Benchmark for KC4ON3H2 (P21/c)

Volume
- calculated, r2SCAN+rVV10: 13.21 Å³/atom
- measured: 13.88 Å³/atom (298 K, diffraction)